## MoWTi2Si2Ge6 in C2
r2SCAN+SOC results
formation energy: -0.20 eV atom⁻¹

## Zr₂Si₃ in Fdd2, no. 43
PET-OMAD-S (machine-learned potential) results
formation energy: -0.75 eV atom⁻¹

## orthorhombic SnCsBr₃
DFT-HSE06 results
formation energy: -1.34 eV atom⁻¹

## GaSeCl in P2₁/m, no. 11
BEEF-vdW results
formation energy: -0.92 eV atom⁻¹

## Pt3Al in I4/mcm
r2SCAN-L results
formation energy: -0.67 eV atom⁻¹
experimental value: Pt3Al (P4/mbm): formation enthalpy -280 kJ/mol (quoted from the de Boer 1988 and Pretorius 1991 compilations)

## NaSe in P6₃/mmc, no. 194
OFR2 results
formation energy: -0.89 eV atom⁻¹
experimental value: formation enthalpy -193.9 kJ/mol (reaction calorimetry in liquid ammonia)

## Pb₂Ge₃C in Cm, no. 8
GAM results
formation energy: 0.68 eV atom⁻¹

## BiAlHg₂O₆ in R3, no. 146
DFT-r2SCAN results
formation energy: -1.23 eV atom⁻¹

## HfAlS in P4/nmm
r2SCAN-L results
remark: doubtful: it includes the strain energy of another functional's geometry
formation energy: -1.01 eV atom⁻¹

## TaMo in Fd-3m
RPA@r2SCAN results
formation energy: -0.10 eV atom⁻¹

## Ga₂In₂PAs₃ in Pmm2, no. 25
PET-OMAD-S (machine-learned potential) results
formation energy: -0.24 eV atom⁻¹

## Ca2Pd3Sb in R-3m
PBEsol+SOC results
remark: doubtful: it includes the strain energy of another functional's geometry
formation energy: -0.79 eV atom⁻¹